Benchmark for NdRuAsO (P4/nmm)

Lattice constant c
- calculated, PBEsol: 8.136 Å
- measured: 8.292 Å
- measured: 8.288 Å (ZrCuSiAs type, tetragonal, 300 K, powder XRD)

Lattice constant a
- calculated, PBEsol: 4.038 Å
- measured: 4.079 Å
- measured: 4.073 Å (ZrCuSiAs type, tetragonal, 300 K, powder XRD)